Simulation summary

PBEsol predicts that HfNbO6Sr2 (I4/m, tetragonal) has a volume of 13.2 Å³ per atom.

MACE-MPA-0 (machine-learned potential) predicts that ceric oxide (I41/amd, tetragonal) has a formation energy of -3.47 eV per atom. In experiments on CeO2 (Fm-3m), the formation enthalpy is -1083 kJ/mol, or -3.742 eV/atom (298.15 K).

AM05 gives CuInO8W2 (C2/c, monoclinic) a volume of 11.6 Å³ per atom. In experiments on it, the volume is 11.68 Å³/atom (diffraction).

PBEsol gives Cr2Mn4VW (R-3m, rhombohedral) ((0001)-plane biaxial strain: +1.5%) a strain normal to the (0001) plane of -1.446 %.